crystal  space group  system  theory  remark  result  lab value
MgZnTe2  P-4m2  -  DFT-r2SCAN  -  density 4.604 g/cm³; mean distance to the nearest neighbour 2.698 Å; mean distance from Zn to its 4 nearest neighbours 2.671 Å; mean distance from Mg to its 4 nearest neighbours 2.778 Å  -
CaZn5S4Se2  P3m1  -  DFT-PBEsol  -  electron effective mass 0.17 electron masses  -
BiSb3S4Te2  Cm  -  evGW0@r2SCAN  -  calculated band gap 0.93 eV  -
Ga5N2As3  R3m  on the lattice of Ga5N2P3  DFT-HSE06  -  calculated band gap 0.00 eV  -
velikite (Cu2HgSnS4)  -  -  DFT (LDA)  without LO-TO splitting  highest zone-center phonon 351 cm⁻¹  -
marcasite FeS2  Pnnm  +1.5% biaxial strain in (001), no Poisson relaxation  PET-OMat-S (machine-learned potential)  -  energy relative to the unstrained cell 6.616 meV/atom; mean in-plane stress, positive in tension 4.887 GPa  -
Zn3Cd2In2S8  F222  -  DFT-r2SCAN  -  volume 23.2 Å³ per atom  -
In2Ga4PSb5  P3m1  lattice parameters set to In2Ga4PAs5 values  SevenNet-l3i5+D3(BJ) (machine-learned potential)  -  lowest optical phonon at the zone centre (negative if imaginary) -26.76 cm⁻¹  -
PtSeSO8  Cm  +1.6% biaxial strain in (010), no Poisson relaxation  PET-OMat-S+D3(BJ) (machine-learned potential)  without LO-TO splitting  highest zone-center phonon 1266 cm⁻¹  -
CsCl-type LiAu  Pm-3m  1 + 1 superlattice  DFT-r2SCAN  -  volume 14.8 Å³ per atom  -
CuAlSeS  Cc  -  DFT (LDA)  -  hole mass (harmonic mean over directions) 0.434 m_e; highest zone-centre vibration of the computed cell 431.8 cm⁻¹; energy of mixing from CuAlSe2 and CuAlS2 in the I-42d structure 4.773 meV/atom  -
TiHfCr4  F-43m  -  DFT-PBEsol  -  bulk modulus 210 GPa  -
KNa2VO8  I-42m  -  DFT-PBEsol  -  mean electronic relative permittivity 3.128; long-wavelength refractive index (mean over directions) 1.769  -
Pb5Sn3  R3m  -  DFT-r2SCAN  -  density 7.307 g/cm³; mean distance to the nearest neighbour 2.929 Å; lattice constant a 4.815 Å; lattice constant c 47.26 Å; mean distance from the Pb site to its 4 nearest neighbours 2.960 Å  -
Cd3Mg2SeTe4  I-4m2  -  PET-OMat-S+D3(BJ) (machine-learned potential)  -  lowest optical phonon at the zone centre (negative if imaginary) 27.56 cm⁻¹  -
RbMgCl3  Pm-3m  under biaxial strain of -0.5% in the (110) plane  PET-OMAD-S+D3(BJ) (machine-learned potential)  -  volume 23.5 Å³ per atom  unstrained RbMgCl3 (P63/mmc): volume = 25.54 Å³/atom (diffraction)
Mo2Si  P-31m  -  PET-OMAD-S (machine-learned potential)  -  lowest optical phonon at the zone centre (negative if imaginary) 50.99 cm⁻¹  -
SrFe2C2  I4/mmm  -  DFT-PBEsol  -  volume 12.4 Å³ per atom  -
Ga4PAs3  P-4m2  lattice parameters set to In4PAs3 values  DFT-PBEsol  -  calculated band gap 0.00 eV  Ga4PAs3 (alloy, F-43m): band gap = 1.72 eV (film, photoluminescence)
Mg2Pb2SSe3  P3m1  lattice parameters set to Mg2Hg2SSe3 values  DFT-PBEsol  -  lowest optical phonon at the zone centre (negative if imaginary) -36.52 cm⁻¹  -
BaCa5HfO8  Immm  -  MACE-MPA-0 (machine-learned potential)  -  transverse speed of sound in a polycrystal 3.577 km/s; elastic Debye temperature 469.6 K  -
Ni2SnIn  P4/mmm  -  HSE12s  without LO-TO splitting  highest zone-center phonon 195 cm⁻¹  -
zinc-blende CaSe  -  -  DFT-HSE06  -  calculated band gap 4.09 eV  CaSe (NaCl structure, Fm-3m): band gap = 3.85 eV (2 K, indirect, X-Gamma)
La2Pd2GaAs  P-6m2  -  rev-vdW-DF2  -  density of states within about 0.2 eV of the Fermi level 0.817 states/eV per atom  -